{"formula": "trigonal Pd2In3", "sg": "P-3m1, No. 164", "case": "Ta replacing Pd (Ta(Pd)), 1 in 12", "xc": "BEEF-vdW", "density of states within about 0.4 eV of the Fermi level [states/eV per atom]": 0.388}
{"formula": "Nb6CN2", "case": "(10-10) film, about 9 Å thick (on the ordered crystal's own axes), with W for the outermost Nb", "xc": "DFT-PBEsol", "mean distance to the nearest neighbour [Å]": 2.092, "height between the outermost atoms [Å]": 7.854, "distance from a replaced site to the nearest atom of the rest of the film [Å]": 1.972}
{"formula": "LaPdGe2", "case": "(001) slab, about 9 Å thick, with Y for the outermost La", "xc": "r2SCAN-L", "work function [eV]": 4.15}
{"formula": "trigonal Zr7TaC4", "sg": "P3m1, No. 156", "xc": "DFT (r2SCAN)", "formation energy [eV/atom]": -0.71}
{"formula": "HPN2", "sg": "P212121", "xc": "WC", "remark": "doubtful: it includes the strain energy of another functional's geometry", "formation energy [eV/atom]": -0.47}
{"formula": "orthorhombic Li4TaNbV2S8", "sg": "Imm2, No. 44", "xc": "MACE-MPA-0 (machine-learned potential)", "volume [Å³/atom]": 15.7}
{"formula": "monoclinic Ni5AuAgIn5", "sg": "Cm, No. 8", "case": "Cu replacing Ni (Cu(Ni)) (site 1 of 3), 1 in 15", "xc": "DFT (r2SCAN)", "lattice constant a [Å]": 9.012, "lattice constant b [Å]": 5.372, "lattice constant c [Å]": 8.785, "mean distance from the doped site to its 10 nearest neighbours [Å]": 2.681, "change in volume per atom [%]": 0.354}
{"formula": "tetragonal Fe2Co3Pt5(110)", "sg": "P4/mmm, No. 123", "case": "5.7 Å film", "xc": "DFT (r2SCAN)", "work function [eV]": 5.00}
{"formula": "Zr3SiN", "sg": "Cmcm", "xc": "DFT (r2SCAN)", "density of states within about 0.2 eV of the Fermi level [states/eV per atom]": 0.433}
{"formula": "monoclinic Zn4SeTeS2", "sg": "Cm, No. 8", "xc": "DFT-PBEsol", "remark": "doubtful", "mean electronic relative permittivity": 7.177, "long-wavelength refractive index (mean over directions)": 2.679}
{"formula": "triclinic Ga4Al4NP7", "sg": "P1, No. 1", "case": "Pb replacing Ga (Pb(Ga)) (site 3 of 4), 1 in 8", "xc": "HISS", "remark": "doubtful", "computed widest gap near the Fermi level [eV]": 0.759, "net spin moment of the cell [μB]": 0.500, "largest spin moment on one atom [μB]": 0.150}
{"formula": "trigonal Sc2C", "sg": "P-3m1, No. 164", "case": "Re replacing Sc (Re(Sc)), 1 in 18", "xc": "r2SCAN+rVV10", "substitution energy [eV]": 1.39}
{"formula": "beta-MgMoO4", "case": "Au replacing Mo (Au(Mo)) (site 1 of 2), 1 in 4", "xc": "TASK", "net spin moment of the cell [μB]": 2.998, "largest spin moment on one atom [μB]": 0.732}
{"formula": "triclinic Pb4Sn2Se3Te3", "sg": "P1, No. 1", "case": "neutral Sn-on-Se antisite (Sn(Se)) (site 1 of 3), 24-atom cell, from the pure elements", "xc": "PET-OMAD-S (machine-learned potential)", "formation energy [eV]": 1.79}
{"formula": "trigonal In3As2Sb", "sg": "P-3m1, No. 164", "case": "neutral In-on-As antisite (In(As)), 24-atom cell", "xc": "PBEsol+D3(BJ)", "density of states within about 0.4 eV of the Fermi level [states/eV per atom]": 0.470}
{"formula": "monoclinic Fe2Nb2O7(010)", "sg": "C2/m, No. 12", "case": "4.0 Å film", "xc": "DFT (r2SCAN)", "surface energy [J/m2]": 0.62}
{"formula": "Sn5GeSi5C", "sg": "Cm", "xc": "DFT (r2SCAN)", "density [g/cm³]": 4.717, "mean distance to the nearest neighbour [Å]": 2.341, "lattice constant a [Å]": 15.18, "lattice constant b [Å]": 4.022, "lattice constant c [Å]": 9.833, "β of the conventional cell [°]": 106.2}
{"formula": "orthorhombic TiSe2", "sg": "Pca21, No. 29", "xc": "DFT (r2SCAN)", "volume [Å³/atom]": 20.5, "observed": "TiSe2 (P-3m1): volume = 21.60 Å³/atom (diffraction)"}
{"formula": "orthorhombic Sc3CuO(110)", "sg": "Cmcm, No. 63", "case": "9.4 Å film", "xc": "hybrid DFT (HSE06)", "remark": "doubtful: it includes the strain energy of another functional's geometry", "surface energy [J/m2]": 1.43}
{"formula": "Ca2SiO4", "sg": "C2/c", "case": "(010) surface, 11.0 Å film", "xc": "HISS", "electron affinity [eV]": 2.12}
{"formula": "triclinic Ag3AuHg4S4", "sg": "P-1, No. 2", "xc": "DFT (r2SCAN)", "density [g/cm³]": 8.265, "mean distance to the nearest neighbour [Å]": 2.386, "lattice constant a [Å]": 6.283, "lattice constant b [Å]": 6.366, "lattice constant c [Å]": 7.948, "mean distance from Au to its 2 nearest neighbours [Å]": 2.317}
{"formula": "InSe", "case": "(001) slab, about 9 Å thick, with Ga for the outermost In", "xc": "DFT-PBEsol", "work function [eV]": 4.43}
{"formula": "trigonal Fe3Co3Ni4", "sg": "P3m1, No. 156", "case": "Ru replacing Fe (Ru(Fe)) (site 3 of 3), 16.7% Ru", "xc": "DFT (r2SCAN)", "density of states within about 0.4 eV of the Fermi level [states/eV per atom]": 0.863, "spin polarisation near the Fermi level [%]": -57.11, "net spin moment of the cell [μB]": 29.76, "largest spin moment on one atom [μB]": 2.873}
{"formula": "tetragonal TaV2W3", "sg": "P4/mmm, No. 123", "case": "Nb replacing W (Nb(W)) (next to 8 V and 6 W), 1 in 12", "xc": "PET-MAD-S 1.6 (machine-learned potential)", "substitution energy [eV]": 0.21}